First-principles data

* rutile-type ZrO2: rigid-ion Morse (force field) volume per atom 12.8 Å³ per atom; vs measured: ZrO2 (P21/c): volume = 11.73 Å³/atom (298 K, diffraction)
* SnGeBi2Te5 in R3m, +1.6% uniaxial strain parallel to [1-100]: r2SCAN+rVV10 volume per atom 33.2 Å³ per atom
* CsAlSe3 in Cc, +0.8% biaxial strain in the (001) plane: PET-OMAD-S (machine-learned potential) volume per atom 32.2 Å³ per atom
* rock-salt HfC: TM volume per atom 12.3 Å³ per atom
* Sn4SiGe3 in Cm, -0.5% uniaxial strain parallel to [001]: PBEsol+D3(BJ) volume per atom 27.8 Å³ per atom
* Nb2Mo3Si in Cmmm: vdW-DF3-opt1 volume per atom 15.6 Å³ per atom
* Ru in Im-3m: r2SCAN-L volume per atom 14.2 Å³ per atom; vs measured: Ru (P63/mmc): volume = 13.57 Å³/atom (diffraction)
* orthorhombic tridymite (SiO2) in C2221, -3% uniaxial strain parallel to [001]: Vashishta (force field) volume per atom 14.0 Å³ per atom; vs measured: unstrained SiO2 (C2221): volume = 15.08 Å³/atom (diffraction)
* Sr2MgIn3 in Cm: MACE-MPA-0 (machine-learned potential) volume per atom 30.3 Å³ per atom
* Li3InAl2Se6 in I-4: r2SCAN volume per atom 24.2 Å³ per atom
* SnGe2C in R3m: PBEsol volume per atom 19.2 Å³ per atom
* SrPdAgGe2 in F222: MACE-MPA-0 (machine-learned potential) volume per atom 21.2 Å³ per atom